| Crystal | Symmetry | Functional | Remark | Result | measured |
|---|---|---|---|---|---|
| Pt4Ga3Ge4 | P63mc | DFT (LDA) | - | modulus of rigidity 32 GPa; Young's modulus 90 GPa | - |
| RhPb | P6/mmm | r²SCAN+rVV10 | - | atomic volume 20.7 Å³/atom | volume 20.61 Å³/atom (diffraction) |
| ZnP2O6 | Cc | DFT-r2SCAN | - | bulk modulus B 35 GPa | - |
| Rh3NaO6 | No. 12 | DFT-r2SCAN | - | atomic volume 13.1 Å³/atom | - |
| SnHfS3 | No. 62 | r²SCAN+rVV10 | - | ρ_calc 5.90 g/cm3; signed distance to the hull of all other phases (positive above) 89 meV atom⁻¹; crystal binding energy relative to isolated atoms 5.09 eV atom⁻¹ | density 5.578 g/cm³ (orthorhombic, calculated from X-ray cell) |
| Al5MnEr6O18 | No. 2 | r²SCAN0 | 4f moments left out; the magnetic order is undecided | highest magnetic moment on any atom 3.31 μ_B; magnetisation μ0M 0.16 T; energy of the lowest non-ferromagnetic order relative to the ferromagnetic state 0.0 meV per magnetic atom | - |
| Sc2TiO5 | Cmc21 | DFT-HSE06 | - | total magnetic moment per atom 0.00 μB/atom | - |
| La6(OH)2As5 | R-3m | r²SCAN+D4 | - | total magnetic moment per atom 0.00 μB/atom | - |